Within r2SCAN+rVV10, Na2CeCu2Te4 [C2/m, #12] (remark: the magnetic order is undecided) is found to have a magnetic moment of 0.00 μ_B/atom.
Within DFT-r2SCAN, MnFeB(100) [Fmmm, #69] is found to have a surface energy per unit area of 2.53 J/m^2.
Ba2SeO5 [I4mm, #107] was studied in r2SCAN+rVV10, where its elongation of the Wulff shape equals 1 and its flatness of the minimum-surface-energy crystal shape equals 1.09.
A B interstitial (B_i) in ScHf5 [P-62m, #189] was studied in DFT-r2SCAN, where its Eb of one added B atom equals 0.21 eV, its effective volume of one added boron atom equals 11.5 Å³ and its B-induced change in net cell magnetic moment (one atom added) equals 0.00 μB.
A Fe interstitial (Fe_i) in InIr2O6 [P2_1/m, #11] was studied in DFT-r2SCAN (remark: may include the filling of a band), where its Eb of one added Fe atom equals 0.76 eV.
Within DFT-r2SCAN, K2SnSe3 [P-1] is found to have a depth of the hole polaron level of 1.66 eV and a self-trapping energy of the hole polaron of 0.53 eV.
Within DFT-r2SCAN, the (110) surface of FeIr3Al4 [P4/mmm] is found to have a r2SCAN energy change on adsorption of H2O without dissociation of -0.76 eV.
Within DFT-r2SCAN, Mn2Fe3Al4 [P1] is found to have a maximum local magnetic moment of 3.53 μB, a spontaneous magnetization of 0.00 T, an absolute spin polarisation at the Fermi level of 0.00 % and an energy advantage of parallel spin alignment over the best alternative arrangement of -19 meV per magnetic atom.
Within DFT-r2SCAN, wurtz-stannite Cu2HgSiS4(010) is found to have a surface energy per unit area of 0.22 J/m^2.
KYCu2O4(001) [P4/mmm, #123] was studied in DFT-r2SCAN, where its ionization potential (IP) equals 1.23 eV.
monoclinic KLuW2O8 was studied in DFT-r2SCAN, where its atomic volume equals 12.8 Å³/atom. Experiment gives KLuW2O8 (C2/c) a volume of 12.85 Å³/atom (293 K, diffraction).
Within DFT-r2SCAN, CaGeF6(100) [Fm-3m, #225] is found to have a surface energy per unit area of 0.37 J/m^2.